We ran LDA on orthorhombic ordered Sc0.75Al0.25N [Cmmm] and found that its length of lattice vector a is 6.116 Å, its lattice constant b is 8.717 Å and its lattice parameter c is 3.070 Å. We ran PBEsol on alpha-Sn [Fd-3m] and found that its V/N is 35.0 A^3/atom. When it is measured, the volume is 34.19 Å³/atom (diffraction).